First-principles data

Na6MgCl8 (Fm-3m) was studied in a hybrid's calculation of manganese's light (HSE06 ΔSCF on r2SCAN+U's structure, scaled to measurement), where its energy of Mn²⁺'s emission equals 2.00 eV.

Si: the Si(001) surface with 1 C, 3 O and 2 H added, structure 1b7bcd was studied in our DFT code (PBEsol), where its energy from the start equals -0.75 eV.

Within VASP (PBEsol with hybrid band edges), Na-doped SnS (10^19.5 cm⁻³) grown at 650 °C with an anion share of 1 is found to have a log10 of the holes per cm³ of 19.83, an acceptor level of 0.00140 eV, a log10 of the compensating charge per cm³ of 14.48 and a supersaturation of -0.363 eV.

SiC: 4H-SiC with 4 C added and 1 Si removed, in charge state −2, structure 3da241 was studied in DFT (r2SCAN), where its energy from the start equals 0.15 eV.

CoFeNi$_2$P$_2$ (P2$_1$/m) was studied in DFT (r2SCAN), where its magnetic moment equals 0.2 μB per atom.

Ba$_3$Br$_2$Ga$_2$O$_5$ (I4/mmm) was studied in r2SCAN+rVV10, where its formation energy equals -2.5 eV per atom.

Ba(BrO3)2 (Fdd2) was studied in DD-r2SCANH with spin-orbit coupling, where its excess of the least direct gap over the band gap by DD-r2SCANH equals 0.16 eV.

Within r2SCAN+rVV10, ordered SrHf$_{0.5}$Zr$_{0.5}$Sb (P$\bar{4}$m2) is found to have a volume of 29 Å³ per atom.

Within DFT-PBE, the H–Si–NH–Si(O)(O)–F dimer model subjected to −1% strain is found to have a strain and crowding energy of 0.35 eV per dimer and an ionisation energy of 4.79 eV.

Ba$_2$In$_3$O$_8$Sc (P2$_1$/c) was studied in hybrid DFT (HSE06), where its calculated least direct gap equals 4.19 eV.

Within r2SCAN+rVV10, the (111) face of BeHf (Pm$\bar{3}$m) is found to have a work function of 4.0 eV.

AlLiSe2 (Pna21, orthorhombic) was studied in a fit to the RPA's screening (on r2SCAN's bands), where its inverse range of the screening equals 1.16 Å⁻¹.

Within DFT (r2SCAN), TiGa2 (I41/amd) is found to have a density of 6.74 g/cm³, an energy above competing phases of -25 meV/atom, a cohesive energy of 3.94 eV/atom and a states at Fermi level of 0.31 per eV per atom.

Within r2SCAN+rVV10, CaCdN (P4/nmm) (spin polarisation off) is found to have a formation energy of -0.6 eV per atom.

beta-TaON (P21/c) was studied in DD-r2SCANH with spin-orbit coupling, where its excess of the least direct gap over the band gap by DD-r2SCANH equals 0.22 eV.

Within DFT (r2SCAN), Ta4Nb2Hg2C3 (R-3m) is found to have a magnetic moment of 0.0 μB per atom.

Sb-doped MoSe$_2$ (10^15.8 cm⁻³) grown at 1100 °C with an anion share of 0.4 was studied in VASP (PBEsol) (remark: an upper limit), where its log10 of the compensating charge per cm³ equals 12.

Ba2Cu2O3 (C2/m) was studied in r2SCAN, of the electrons alone, at long wavelengths, where its refractive index equals 2.052 and its birefringence equals 0.034.

SiMe(tBu)(iPr)(OMe), 240 °C was studied in B3LYP-D3(BJ), where its saddle energy on oxide equals 0.97 eV and its reaction energy on oxide equals -0.45 eV.

Within evGW0, NaO$_2$Sc (P6$_3$/mmc) is found to have a calculated band gap of 7.2 eV.

Within hybrid DFT (HSE06), rock-salt CTh is found to have a calculated band gap of 0.0 eV. In the lab, it shows a band gap of 0 eV (a metal, no gap).

GeHfPd (Pnma) was studied in r2SCAN+rVV10, where its formation energy equals -0.9 eV per atom.

Within DFT (r2SCAN), O$_2$Pb$_3$Se (Cm) is found to have a calculated band gap of 0.1 eV.

BaPt$_5$Th$_4$ (Cmcm) was studied in r2SCAN+rVV10, where its density equals 13.43 g/cm³, its energy above competing phases equals 3 meV/atom, its cohesive energy equals 7.04 eV/atom and its states at Fermi level equals 0.69 per eV per atom.